{"compound": "Nb2ZrTe6", "space_group": "P-31m, trigonal", "method": "optB88-vdW", "formation energy [eV/atom]": -0.57}
{"compound": "ordered CdS0.25Te0.75", "space_group": "P3m1, trigonal", "method": "mBJ", "computed smallest direct gap [eV]": 1.425}
{"compound": "LaNa2CsBr6", "space_group": "R3, rhombohedral", "method": "GGA-PBEsol", "formation energy [eV/atom]": -1.90}
{"compound": "AlInO3", "space_group": "R-3, rhombohedral", "method": "r2SCAN meta-GGA", "hole mass (harmonic mean over directions) [m_e]": 2.199, "shear modulus (Hill average) [GPa]": 98.62, "Young's modulus (Hill average) [GPa]": 255.9, "elastic constant C11 [GPa]": 376.3, "elastic constant C12 [GPa]": 159.7}
{"compound": "PbSnSe4O12", "space_group": "P-1, triclinic", "method": "GGA-PBEsol", "volume [Å³/atom]": 15.7}
{"compound": "Lu3GeSe2", "space_group": "Immm, orthorhombic", "method": "optB88-vdW", "density of states within about 0.2 eV of the Fermi level [states/eV per atom]": 0.271}
{"compound": "SrPdH6", "space_group": "R-3m", "method": "r2SCAN meta-GGA", "lowest optical phonon at the zone centre (negative if imaginary) [cm⁻¹]": 88.82}
{"compound": "Cu", "space_group": "Fm-3m", "system": "+2% uniaxial strain along [001]", "method": "AM05", "volume [Å³/atom]": 11.4, "experimental value": "unstrained Cu (Fm-3m): volume 11.60 Å³/atom (diffraction)"}
{"compound": "GeSi2", "space_group": "I-4m2, tetragonal", "system": "-1% biaxial strain parallel to (001)", "method": "M11", "computed band gap [eV]": 4.74}
{"compound": "Ru2Nb2V3Ta", "space_group": "Fmmm, orthorhombic", "method": "HSE06 hybrid DFT", "computed band gap [eV]": 0.00}
{"compound": "RhZr2Mg", "space_group": "P4mm, tetragonal", "system": "at p = 3 GPa", "method": "optB88-vdW", "volume [Å³/atom]": 19.1}
{"compound": "Au4AgCa2Sb3", "space_group": "P-4m2, tetragonal", "method": "PET-MAD-S 1.6 (machine-learned potential)", "lowest optical phonon at the zone centre (negative if imaginary) [cm⁻¹]": 17.22}
{"compound": "LaAuGa6", "space_group": "P4/mmm", "system": "at 5 GPa", "method": "r2SCAN meta-GGA", "lowest optical phonon at the zone centre (negative if imaginary) [cm⁻¹]": 50.11}
{"compound": "LaZn3Si", "space_group": "I4mm", "system": "on the lattice of LaZn3Al", "method": "HISS+SOC", "density of states within about 0.2 eV of the Fermi level [states/eV per atom]": 0.242}
{"compound": "GaNb", "space_group": "Cmcm, orthorhombic", "method": "GGA-PBEsol", "formation energy [eV/atom]": -0.38}
{"compound": "Co6TiTa", "space_group": "P4/mmm, tetragonal", "method": "r2SCAN meta-GGA", "resistivity from phonons at 300 K (in the basal plane) [μΩ cm]": 11.69, "resistivity from phonons at 300 K (along c) [μΩ cm]": 12.89, "electron-phonon coupling constant λ": 0.205, "electrons' mean free path at 300 K [nm]": 10.02}
{"compound": "V3WN4", "space_group": "Cmm2, orthorhombic", "method": "OFR2", "computed band gap [eV]": 0.00}
{"compound": "Ir2HfB2", "space_group": "I4/mmm, tetragonal", "method": "HSE06 hybrid DFT", "density of states within about 0.2 eV of the Fermi level [states/eV per atom]": 0.184, "shear modulus (Hill average) [GPa]": 169.3, "Young's modulus (Hill average) [GPa]": 426.0, "elastic constant C11 [GPa]": 474.4, "elastic constant C12 [GPa]": 242.8, "elastic constant C13 [GPa]": 179.2}
{"compound": "Ag2Zr2Ca", "space_group": "I4/mmm, tetragonal", "system": "with the lattice vectors of CaZr2Pt2", "method": "rev-vdW-DF2", "density of states within about 0.2 eV of the Fermi level [states/eV per atom]": 1.432}
{"compound": "tetragonal lead titanium oxide", "space_group": "P4mm, tetragonal", "system": "uniaxial strain ε = -2% along [100]", "method": "HSE06 hybrid DFT", "computed band gap [eV]": 3.08}
{"compound": "HgAg2SiS2Se2", "space_group": "Fmm2, orthorhombic", "method": "r2SCAN meta-GGA", "lowest optical phonon at the zone centre (negative if imaginary) [cm⁻¹]": 11.63}
{"compound": "GaInNa2Te4", "space_group": "I-42m, tetragonal", "method": "vdW-DF2", "volume [Å³/atom]": 39.4}
{"compound": "NbTi2GeSi5", "space_group": "C2, monoclinic", "method": "r2SCAN meta-GGA", "volume [Å³/atom]": 14.5}
{"compound": "GaPdLa", "space_group": "P-6m2, hexagonal", "method": "MACE-MPA-0 (machine-learned potential)", "lowest optical phonon at the zone centre (negative if imaginary) [cm⁻¹]": 88.10}